Simulation summary

HSE06@PBE predicts that a nanosheet of WSSe (P-3m1, #164) (3 ML) (remark: doubtful) has a conduction band minimum below the vacuum level of 4.00 eV. PBE+rVV10L predicts that the (110) facet of half-Heusler PtTiGe (thickness t = 10.6 Å) has a conduction band minimum below the vacuum level of 4.33 eV. PBE+D3(BJ) predicts that a nanosheet of As2Se3 (arsenic(III) selenide) (C2/m, #12) (1 layer thick) has a conduction band minimum below the vacuum level of 4.35 eV. r2SCAN+rVV10 gives the (010) surface of PbSn3O8 (Cmmm) (10.4 Å film) a conduction band minimum below the vacuum level of 6.84 eV. PBE0@PBE predicts that a neutral Sn vacancy in a sheet of ZrSn2S6 (27-atom cell) (remark: doubtful) has a conduction band minimum below the vacuum level of 4.54 eV. PBEsol+D3(BJ) predicts that a slab model of the (110) surface of NaI (sodium iodide) (about 11 Å thick, with lithium in place of the outermost sodium) has a conduction band minimum below the vacuum level of 2.58 eV. DFT-HSE06 predicts that a nanosheet of Ga4Te2SeS (remark: doubtful) has a conduction band minimum below the vacuum level of 3.88 eV. WC gives the (110) surface of AlSb (F-43m) (17.4 Å film) a conduction band minimum below the vacuum level of 4.27 eV. In experiments on the (110) surface of AlSb (F-43m), the electron affinity is 3.6 eV (single crystal, (110) face, 300 K). DFT-PBEsol predicts that the (001) facet of BaCeO3 (barium cerium oxide) (Pnma, #62) (thickness t = 9.3 Å) has a conduction band minimum below the vacuum level of 3.13 eV. DFT (LDA) gives the (010) facet of SrLiSb (Pnma, #62) (thickness t = 9.5 Å) a conduction band minimum below the vacuum level of 2.24 eV. DFT-HSE06 gives a nanosheet of MoWSe4 (Pmmn, #59) (2 ML) a conduction band minimum below the vacuum level of 3.71 eV. DFT-PBE gives the (11-20) facet of Ga2CaAs2 (R-3m, #166) (thickness t = 8.1 Å) a conduction band minimum below the vacuum level of 3.48 eV. DFT-r2SCAN predicts that the (100) facet of Ga2Te5 (digallium pentatelluride) (I4/m, #87) (thickness t = 11.8 Å) has a conduction band minimum below the vacuum level of 4.45 eV. HSE06@PBE gives the (110) facet of cubic cadmium(II) telluride (thickness t = 4.7 Å) a conduction band minimum below the vacuum level of 3.25 eV. Experimentally, CdTe (F-43m) has an electron affinity of 4.28 eV. DFT (LDA) gives a sheet of Hf2ZrS6 (C2/m) (2 layers) a conduction band minimum below the vacuum level of 5.57 eV. DFT-PBEsol gives the (010) surface of AgGaAsBr (Cc) (4.2 Å film) a conduction band minimum below the vacuum level of 3.54 eV. HSE06@PBE predicts that a slab model of the (010) surface of ZnHgCdTe3 (t_film ≈ 9 Å, surface ∥ parent {100}_tet, S replacing the outermost Te) has a conduction band minimum below the vacuum level of 4.66 eV. PBE+D3(BJ) predicts that a sheet of BiInSb2Te6 (Cm) (2 layers) (remark: doubtful) has a conduction band minimum below the vacuum level of 4.70 eV. BLYP predicts that the (100) facet of ZrTiO4 (zirconium titanate) (I-4m2, #119) (thickness t = 7.8 Å) has a conduction band minimum below the vacuum level of 3.62 eV. DFT-PBE gives the (11-20) facet of Al2PSb (R3m, #160) (thickness t = 6.2 Å) a conduction band minimum below the vacuum level of 5.01 eV. PBE+D3(BJ) gives the (100) surface of MgZn3S4 (Pmn21) (7.7 Å film) a conduction band minimum below the vacuum level of 2.86 eV. DFT (LDA) gives a nanosheet of BiSbSe3 (R3m, #160) (2 ML) a conduction band minimum below the vacuum level of 5.07 eV. WC predicts that the (001) facet of karrooite (magnesium dititanate) (thickness t = 5.0 Å) has a conduction band minimum below the vacuum level of 3.12 eV. DFT-PBEsol gives the (11-20) facet of KLuS2 (potassium lutetium sulfide) (R-3m, #166) (thickness t = 6.0 Å) a conduction band minimum below the vacuum level of 2.32 eV. PBE+D3(BJ) predicts that a nanosheet of Sb4S3Te3 (Cm, #8) (1 layer thick) (remark: doubtful) has a conduction band minimum below the vacuum level of 4.90 eV. WC predicts that a sheet of ScBi2SbTe6 (Cm) (1 layer) (remark: doubtful) has a conduction band minimum below the vacuum level of 3.77 eV. WC predicts that the (010) facet of GaIn2P3 (Imm2, #44) (thickness t = 6.1 Å) has a conduction band minimum below the vacuum level of 4.39 eV. DFT-PBEsol gives the (11-20) facet of AlBN2 (P3m1, #156) (thickness t = 7.1 Å) a conduction band minimum below the vacuum level of 2.58 eV. WC predicts that the (010) facet of ZnHg3Se2Te2 (Cm, #8) (thickness t = 8.7 Å) has a conduction band minimum below the vacuum level of 4.04 eV. rSCAN predicts that the (100) surface of Zn3SSe2 (Cmc21) (17.6 Å film) has a conduction band minimum below the vacuum level of 3.66 eV. PBE+D3 predicts that the (11-20) facet of HgKAs (P6_3/mmc, #194) (thickness t = 9.0 Å) has a conduction band minimum below the vacuum level of 3.05 eV. DFT (LDA) gives a nanosheet of SnGeS2Se2 (Pm, #6) (1 layer thick) (remark: doubtful) a conduction band minimum below the vacuum level of 6.00 eV.